tetragonal O6 Ta2 V1 (P42/mnm, no. 136), bismuth-for-tantalum substitution, substitution level 1/8 by BEEF-vdW (remark: not the ground state) -> computed largest E_g near the Fermi energy 0.361 eV, computed energy gap between occupied and unoccupied states 0.000 eV
monoclinic Ba1 Na1 O7 Sc1 Si2 (P21/m, no. 11) by SCAN+rVV10 -> computed largest E_g near the Fermi energy 5.176 eV, computed energy gap between occupied and unoccupied states 5.176 eV
wolframite-type MgWO4, strontium-for-magnesium substitution, 25% Sr doping by DFT-HSE06 -> computed largest E_g near the Fermi energy 4.971 eV, computed energy gap between occupied and unoccupied states 4.971 eV; vs experimental value: undoped MgWO4 (wolframite, monoclinic, P2/c): band gap 4.06 eV
Rb5AgSb2 (R-3m), neutral Sb vacancy, 32-atom cell by DFT-PBEsol (remark: doubtful: the moment doesn't fit the electron count, so bands are partly filled on this k-mesh) -> computed largest E_g near the Fermi energy 0.608 eV, computed energy gap between occupied and unoccupied states 0.000 eV
monoclinic ordered CdS0.5Se0.5 (Pm, no. 6) by DFT-HSE06 -> computed largest E_g near the Fermi energy 1.664 eV, computed energy gap between occupied and unoccupied states 1.664 eV
ZnIn2S2Se2 (P1), Cu substituting for Zn, 1 in 5 by DFT (LDA) -> computed largest E_g near the Fermi energy 0.731 eV, computed energy gap between occupied and unoccupied states 0.000 eV
Cs3Ag3P2 (R-3m), neutral Cs vacancy (14-fold site), 32-atom cell by DFT-HSE06 -> computed largest E_g near the Fermi energy 2.107 eV, computed energy gap between occupied and unoccupied states 0.000 eV
tetragonal Ag2 Bi2 O2 S1 Se1 (P4mm, no. 99) by HSE06+D3(BJ) -> computed largest E_g near the Fermi energy 1.213 eV, computed energy gap between occupied and unoccupied states 1.213 eV